Q: What does PBEsol give for CuLaOSe (space group P4/nmm)?
A: The theoretical density is 7.084 g/cc, the average nearest-neighbor distance is 2.420 Å, the a is 4.017 Å, the lattice parameter c is 8.642 Å and the ⟨dNN⟩ (Se site, 4-fold coordination) is 2.484 Å.
When it is measured, a = 4.067, c = 8.801 Å.

Q: What does PBEsol give for Ag (space group Fm3̄m)?
A: The theoretical density is 10.75 g/cc and the a is 4.054 Å.
When Ag (Fm-3m) is measured, the density is 10.49 g/cm³ (cubic) and a = 4.09 Å (fcc, in calcined multiphase oxide composite powder, XRD Rietveld refinement).

Q: What does PBEsol give for GaZnScC₂ (space group P4̄m2)?
A: The theoretical density is 4.952 g/cc, the average nearest-neighbor distance is 2.210 Å, the a is 3.706 Å, the lattice parameter c is 4.982 Å and the ⟨dNN⟩ (Ga site, 6-fold coordination) is 2.345 Å.

Task: estimate the PBEsol result for PbGaGeH (space group P3m1).
Answer: theoretical density 7.932 g/cc, a 4.208 Å, lattice parameter c 4.786 Å and ⟨dNN⟩ (Pb site, 3-fold coordination) 2.458 Å

Q: What does PBE give for Ag₄LaCaGe₄ (space group C2/m)?
A: The theoretical density is 7.066 g/cc, the average nearest-neighbor distance is 2.715 Å, the a is 11.88 Å, the length of lattice vector b is 4.384 Å, the lattice parameter c is 8.738 Å and the angle β between the conventional lattice vectors a and c is 111.5 °.

Task: estimate the PBEsol result for Sn₃N₄ (space group Fd3̄m) (under 20 GPa pressure).
Answer: theoretical density 8.149 g/cc, average nearest-neighbor distance 2.049 Å and shortest interatomic distance involving Sn 2.021 Å
When Sn3N4 (γ, spinel, Fd-3m) at ambient pressure is measured, the density is 7.42 g/cm³.

Q: What does rev-vdW-DF2 give for Ge₂In₂O₅ (space group P3̄m1)?
A: The theoretical density is 6.152 g/cc, the average nearest-neighbor distance is 2.252 Å, the a is 3.359 Å, the lattice parameter c is 12.56 Å and the ⟨dNN⟩ (In site, 3-fold coordination) is 2.091 Å.

Task: estimate the PBEsol result for In7P5As2 (space group Imm2) (Imm2 order with 48% unlike pairs).
Answer: theoretical density 5.022 g/cc, average nearest-neighbor distance 2.557 Å, a 4.202 Å, length of lattice vector b 29.40 Å and lattice parameter c 5.934 Å

Task: estimate the rev-vdW-DF2 result for SnCuO₂ (space group P4mm).
Answer: theoretical density 5.558 g/cc, average nearest-neighbor distance 2.025 Å, a 3.828 Å, lattice parameter c 4.370 Å and ⟨dNN⟩ (Cu site, 4-fold coordination) 1.947 Å

Task: estimate the r2SCAN result for KI (space group Cmcm).
Answer: theoretical density 3.276 g/cc, average nearest-neighbor distance 3.520 Å, a 4.524 Å, length of lattice vector b 13.45 Å, lattice parameter c 5.533 Å and ⟨dNN⟩ (K site, 9-fold coordination) 3.777 Å
Experimentally, KI (Fm-3m) has a density of 3.1257 g/cm³.

Task: estimate the PBE result for LiAg2Ge (space group Fm-3m).
Answer: theoretical density 7.371 g/cc, average nearest-neighbor distance 2.785 Å, a 6.432 Å and ⟨dNN⟩ (Ge site, 8-fold coordination) 2.785 Å
Experiment gives it a = 6.326 Å (diffraction).

Q: What does PBEsol give for TaAlBa₂O₆ (space group Fm3̄m) (initial symmetry C2/m)?
A: The theoretical density is 7.682 g/cc, the average nearest-neighbor distance is 2.138 Å, the a is 7.938 Å and the shortest interatomic distance involving Al is 1.966 Å.

Q: What does rev-vdW-DF2 give for merenskyite (PdTe₂)?
A: The theoretical density is 8.091 g/cc, the average nearest-neighbor distance is 2.725 Å, the a is 4.071 Å, the lattice parameter c is 5.170 Å and the ⟨dNN⟩ (Pd site, 6-fold coordination) is 2.725 Å.
In experiments on it, the density is 8.29 g/cm³ (CdI2 type, polycrystal) and a = 4.037, c = 5.13 Å (X-ray diffraction).

Q: What does PBEsol give for Ga₂TiSc (space group Pmm2)?
A: The theoretical density is 5.434 g/cc, the average nearest-neighbor distance is 2.766 Å, the a is 2.928 Å, the length of lattice vector b is 4.395 Å, the lattice parameter c is 5.516 Å and the ⟨dNN⟩ (Ti site, 12-fold coordination) is 2.903 Å.

Q: What does PBE give for Cd₃Mg₂S₄Se (space group R3m)?
A: The theoretical density is 3.842 g/cc, the average nearest-neighbor distance is 2.521 Å, the a is 4.178 Å, the lattice parameter c is 50.86 Å and the ⟨dNN⟩ (Cd site, 4-fold coordination) is 2.576 Å.

Task: estimate the PBEsol result for Cd₃Au (space group Pm3̄m) ((001) in-plane biaxial strain of -1.6%).
Answer: theoretical density 11.69 g/cc, average nearest-neighbor distance 2.956 Å, shortest Cd–neighbor distance in the first coordination shell 2.956 Å, longest Cd bond length in the first coordination shell 3.014 Å and strain perpendicular to the (001) plane 2.201 %
Experiment gives unstrained Cd3Au (Cu3P type, P63cm) a density of 10.88 g/cm³ (X-ray density, X-ray diffraction).